Computed values

Within DFT (LDA), Pb₃HgZn₃S₇ [R3m] is found to have a cell volume per atom of 25.2 Å³/atom.
S2As2O9 [P21/c] was studied in r²SCAN+D3(BJ), where its lattice parameter a equals 6.705 Å, its unit-cell edge length b equals 6.592 Å, its lattice constant c equals 16.26 Å, its density equals 3.315 g/cm3, its average nearest-neighbor distance equals 1.542 Å and its conventional-cell β equals 93.36 °.
BaNiF₆ (barium hexafluoronickelate(IV)) [R3̄m] (+3% isotropic strain within the (0001) plane) was studied in DFT-HSE06, where its calculated energy gap equals 4.04 eV.
ordered KRbTe₀.₅Se₀.₅ [Imma] was studied in DFT-r2SCAN, where its CBM effective mass equals 0.32 m₀.
BaMgO₂ [P4/mmm] was studied in DFT-r2SCAN, where its bulk modulus K equals 93 GPa.
Within DFT-r2SCAN, EuPd₃B [Pm3̄m] is found to have a cell volume per atom of 16.3 Å³/atom. As measured, it has a volume of 14.78 Å³/atom (diffraction).
Ti₂ZrMoTe₈ [P2/m] was studied in r²SCAN+rVV10 (remark: doubtful), where its bulk modulus K equals 31 GPa.
Rb4HfS4 [I-42m] was studied in rSCAN, where its calculated smallest valence-to-conduction band gap at the same k-point equals 2.897 eV.
Within MACE-MPA-0 (machine-learned potential), CrFe3Te4 [P-43m] is found to have a bulk modulus K of 10 GPa.
Within MACE-MPA-0 (machine-learned potential), LaLuAl₂O₆ [P3̄m1] is found to have a C44 of 120.3 GPa, a ν (Hill average) of 0.324, a longitudinal wave velocity of the polycrystalline aggregate of 6.119 km s⁻¹, a v_t (polycrystal) of 3.123 km s⁻¹ and a Debye temperature derived from elastic moduli of 449.2 K.
Within DFT (LDA), Fe4AuGeC2 [P-6m2] is found to have an average DOS within approximately ±0.2 eV of the Fermi level of 0.790 states/eV per atom, a spin polarisation near the Fermi level of -28.95 % and a max. atomic spin moment m_s of 1.392 μ_B.
LaZnGe [P6₃/mmc] was studied in DFT-HSE06 (remark: without LO-TO splitting), where its highest Γ-point phonon frequency equals 244 cm^-1.
Within DFT-r2SCAN, Ge₇S₅Se₂ [R3̄m] is found to have a density of 4.835 g/cm3, an average nearest-neighbor distance of 2.717 Å, a lattice parameter a of 3.858 Å, a lattice constant c of 66.10 Å and a mean bond length between the Ge site and its 6 nearest neighbours of 2.727 Å.
Within DFT-PBEsol, Ba₂PbTiO₆ [Fm3̄m] (+1% isotropic strain within the (001) plane) (remark: doubtful) is found to have a hole effective mass (harmonic mean over directions) of 1.189 m₀.
Ag₂CuPbSe₄ [I4̄] was studied in SevenNet-l3i5 (machine-learned potential), where its bulk modulus K equals 45 GPa.
Within TPSS, KAu₂P [I4̄2d] (+1.5% biaxial (001) strain at constant perpendicular cell length) (remark: doubtful) is found to have a calculated energy gap of 1.01 eV.